First-principles data

- sodium copper selenide NaCuSe [P-6m2, no. 187]: HSE06 theoretical smallest direct gap 1.064 eV
- cubic perovskite MgCsCl3, at 2 GPa: BLYP theoretical band gap 4.02 eV [observed: MgCsCl3 (P63/mmc) at ambient pressure: band gap = 8.5 eV]
- Zn2Cd4SeS3Te2 [C2, no. 5], -4.5% biaxial strain in the (001) plane: HLE17 theoretical band gap 1.46 eV
- La4PAsSb2 [P2/m, no. 10], +1% uniaxial strain along [001]: PET-OMat-S (machine-learned potential) (remark: without LO-TO splitting) top optical phonon 198 cm⁻¹
- Ba-Ni-Zn compound BaNiZn [P-6m2, no. 187]: r2SCAN lattice constant a 4.272 Å, lattice constant c 4.677 Å, density 5.872 g/cm³, mean distance to the nearest neighbour 2.777 Å
- W2AlGaS8 [Cm]: r2SCAN lattice constant a 11.15 Å, lattice constant b 6.790 Å, lattice constant c 6.126 Å, density 5.208 g/cm³, mean distance to the nearest neighbour 2.321 Å, β of the conventional cell 97.55 °
- Ba-Au-Ga compound BaAu2Ga2 [I4/mmm, no. 139], +2.25% uniaxial strain along [001]: HSE12 theoretical band gap 0.00 eV
- copper zinc hafnium sulfide Cu2ZnHfS4 [I-42m, no. 121]: HSE06 mean electron mass 0.63 electron masses
- Ge4SnSSe4 [R3m], +1.5% uniaxial strain along [1-100]: HSE06 volume 23.8 Å³ per atom
- YTl2BiSeS3 [Pm]: PBEsol bulk modulus 47 GPa
- indium gallium aluminum nitride In2GaAl3N6 [P31m, no. 157]: GW (G0W0@PBEsol) theoretical smallest direct gap 2.656 eV
- AlB4N5 [Imm2, no. 44]: TPSS (remark: doubtful) mean electron mass 0.39 electron masses
- V-Pd-Zn compound VPd2Zn [P4/mmm, no. 123]: r2SCAN density of states within about 0.2 eV of the Fermi level 0.608 states/eV per atom, mean Fermi velocity 4.231 10⁵ m/s, Drude plasma energy (mean over directions) 5.000 eV, Drude plasma energy (in the basal plane) 4.872 eV, Drude plasma energy (along c) 5.248 eV, resistivity times mean free path, ρλ (mean over directions) 10.19 10⁻¹⁶ Ω m²
- Sn2Pb2SSe3 [Pmm2, no. 25], +1.5% uniaxial strain along [010]: r2SCAN theoretical smallest direct gap 0.179 eV
- calcium cadmium copper arsenide Ca3Cd2Cu2As4 [P-3m1, no. 164], -2.25% biaxial strain in the (11-20) plane: LDA volume 19.8 Å³ per atom
- HfGa2Al [I4/mmm]: r2SCAN resistivity at 300 K 12.6 μΩ cm